Calculated properties

CsCl-type TlI (Pm-3m); revTPSS; lattice parameter a 4.199 Å [experiment: a = 4.19 Å (cubic B2 (CsCl type))]
Ti2GaN MAX phase; r2SCAN meta-GGA; lattice parameter a 2.997 Å; c 13.261 Å [experiment: a = 3, c = 13.3 Å]
Ag5IO6 (R-3c, No. 167), using the r²SCAN-relaxed structure; G0W0 and the Wannier-Mott model, for the lowest exciton, which may be dark or indirect (remark: with the binding by the Wannier–Mott model); calculated optical bandgap (Eg^opt) 0.95 eV [experiment: band gap = 1.4 eV (optical)]
B2 ScRh (Pm-3m, No. 221); HSEsol; E_form -1.25 eV per atom [experiment: formation enthalpy = -189 kJ/mol, or -0.9794 eV/atom (powder, direct synthesis calorimetry)]